When L12 FeNi<sub>3</sub> is calculated with EAM (force field), the G<sub>Hill</sub> is 69.89 GPa, the E<sub>VRH</sub> is 182.9 GPa, the second-order elastic constant C<sub>11</sub> is 202.1 GPa, the second-order elastic constant C<sub>12</sub> is 137.8 GPa and the second-order elastic constant C<sub>44</sub> is 116.8 GPa. In experiments on it, the C11 is 250.8 GPa (rectangular parallelepiped resonance), the C12 is 153.8 GPa (rectangular parallelepiped resonance) and the C44 is 124 GPa (298 K).